First-principles data

formula	symmetry	case	functional	average volume per atom [Å^3/atom]	measured
Th2 Tl1	I4/mcm	-	r2SCAN	31	-
Ge1 S3 Sr1	P2₁/c	-	r²SCAN+rVV10	25	-
NaCl-type ScC	-	-	r2SCAN	13	-
C1 Ga2 Mo2	P6₃/mmc	-	r2SCAN	14	-
AsSe2	C2	-	r²SCAN+D4	27	-
Nb2 Ta1 Te8 V1	R3m	-	r²SCAN+rVV10	27	-
Cu1 Mn1 Zr4	P4/mcc	-	r2SCAN	19	-
Ga1 Sn3 Zr5	P6₃/mcm	-	r2SCAN	21	volume 21.21 Å³/atom (diffraction)
B1 LaN	-	-	r2SCAN	19	volume 18.50 Å³/atom (diffraction)
Al5 La1 Pt2	Immm	-	r2SCAN	19	-
Al1 Sc1 Si1	Cmcm	-	r2SCAN	17	-
Pd1 Sn6 Sr2	P3̄m1	-	r2SCAN	27	-
La3Ga8	Immm	-	r2SCAN	22	-
1T-NbTe₂	P3̄m1	NSP calculation	r²SCAN+rVV10	27	NbTe2 (C2/m): volume 26.20 Å³/atom (diffraction)
Ga1 P1 S1 Zn1	R3m	-	r²SCAN+rVV10	20	-
Zr5Ge3	P63/mcm	-	r2SCAN	20	-
ZnWO4	P2/c	-	r2SCAN	11	volume 11.03 Å³/atom (diffraction)
ordered BePbAs₀.₅P₁.₅	C2	-	r2SCAN	22	-
Mg3 S1 Se2	P3̄m1	-	r2SCAN	20	-
MgSnP2	I-42d	-	r2SCAN	25	-
calcite-type CrBO₃	-	-	r2SCAN	9	volume 8.59 Å³/atom (diffraction)
Au1 Ta1	P4/mmm	-	r2SCAN	17	-
Ga1 La3 Ni3	Cmcm	-	r2SCAN	21	-
Ti1 W1	Cmmm	-	r2SCAN	16	-
Hf1 N4 Ti4	C2/m	-	r2SCAN	11	-
Al1 C3 Ti4	P6₃/mmc	-	r2SCAN	12	-
Cd2ZnS3	Imm2	-	r2SCAN	23	-
Sc5Zr3N8	R-3m	-	r2SCAN	12	-
Al6 Nb1 Zr1	P4/mmm	-	r2SCAN	17	-
As3 Bi1 Ga4	P4̄3m	-	r²SCAN+rVV10	25	-
anti-Ruddlesden–Popper Ca4As2O	I4/mmm	-	r2SCAN	23	-
zincblende Ge₀.₅Si₀.₅	F4̄3m	-	r2SCAN	21	-